First-principles data

Calculations on CaAs (P-62m, #189) (+0.5% uniaxial strain along [0001]) with DFT (PBEsol) yield a volume of 25.7 Å³/atom. Experiment gives unstrained CaAs (P-62m) a volume of 26.39 Å³/atom (diffraction).

Calculations on Zn<sub>2</sub>Al<sub>2</sub>S<sub>2</sub>Se<sub>3</sub> (P-3m1, #164) with SCAN+rVV10 yield a volume of 21.1 Å³/atom.